DFT results

Compound & Space group & Case & Functional & Remark & Result & measured \\
\hline
MoTi3HfC5 & No. 160 & - & DFT-PBEsol & - & mean density of states in a window of roughly ±0.2 eV centred on EF 0.272 states/eV per atom & - \\
NiRb2Br5 & No. 107 & - & DFT (r2SCAN) & doubtful & directionally averaged hole effective mass (harmonic mean) 1.646 mₑ & - \\
SnSi8C & No. 160 & at 6 GPa & DFT (r2SCAN) & - & volumetric strain -5.733 % & - \\
C7H5IO2 & No. 4 & - & HSE06+D3(BJ) & - & computed lowest direct bandgap 3.213 eV & - \\
Cu3Ta & No. 225 & - & EAM (force field) & without LO-TO splitting & highest-frequency Γ mode without LO–TO splitting 228 1/cm & - \\
Ir2PtNi & P4/mmm & - & MACE-MPA-0 (machine-learned potential) & - & minimum optical phonon frequency ω_min at the Γ point (imaginary modes negative) 88.97 1/cm & - \\
LaTiNO2 & I212121 & +2% biaxial strain in the (001) plane & DFT-PBEsol & - & average volume per atom 12.4 Å3/atom & - \\
PdCoTi4 & No. 123 & - & DFT (r2SCAN) & - & lattice parameter along the a axis 3.029 Å; unit-cell edge length c 9.927 Å; density 6.503 g/cc; average nearest-neighbour interatomic distance 2.669 Å & - \\
Nb4P5 & No. 87 & +0.5% biaxial strain in the (001) plane & GAM & - & average volume per atom 16.1 Å3/atom & - \\
cubic CaZrO3 & Pm-3m & - & DFT (r2SCAN) & - & average volume per atom 13.9 Å3/atom & volume 12.99 Å³/atom (diffraction) \\
ordered Ge0.25Sn0.75S1.75Se0.25 & No. 160 & on the lattice of HfSn3S7Se & hybrid DFT (HSE06) & - & computed band-gap energy 1.55 eV & - \\
Ga2AgCuS3Te & No. 8 & - & hybrid DFT (HSE06) & - & computed band-gap energy 1.17 eV & - \\